{"compound": "rhombohedral CoPt2Ni2", "space_group": "R3m", "method": "PBE", "remark": "doubtful: it includes the strain energy of another functional's geometry", "formation enthalpy [eV per atom]": 0.00}
{"compound": "tetragonal MnNi3Al2Zn2", "space_group": "P4mm", "system": "2/2 superlattice", "method": "MACE-MPA-0 (machine-learned potential)", "bulk modulus [GPa]": 136}
{"compound": "orthorhombic HfZrV4", "space_group": "Pmma", "system": "2/2 superlattice", "method": "WC", "calculated energy band gap [eV]": 0.00}
{"compound": "chalcopyrite AgInSe2", "expt.": "volume = 27.27 Å³/atom (diffraction)", "method": "PBEsol", "atomic volume [Å³/atom]": 27.3}
{"compound": "tetragonal LiSc", "space_group": "P4/mmm", "system": "3/3 superlattice", "method": "LDA", "density of states within about 0.4 eV of the Fermi energy [states/eV per atom]": 1.129}
{"compound": "Zn2PBr", "system": "two-dimensional crystal, parallel-stacked bilayer, Br on top of Br", "method": "PBE+D3(BJ)", "binding energy per unit area between the two layers [J m⁻²]": 0.283}
{"compound": "tetragonal KLaHfSnO6", "space_group": "P4mm", "system": "1/1 superlattice", "method": "HSE06@PBE", "calculated energy band gap [eV]": 4.65}
{"compound": "HfSTe", "system": "two-dimensional crystal, two monolayers stacked with a 180° twist, sulfur above hafnium", "method": "LDA (VWN)", "calculated energy band gap [eV]": 0.00}